First-principles data

compound  theory  4f electron-addition energy relative to the Fermi level [eV]  valency of the lanthanide ion within Hubbard-I
face-centered cubic samarium metal  the Hubbard-I limit (on PBEsol, with multiplets scaled to measurement)  0.67  3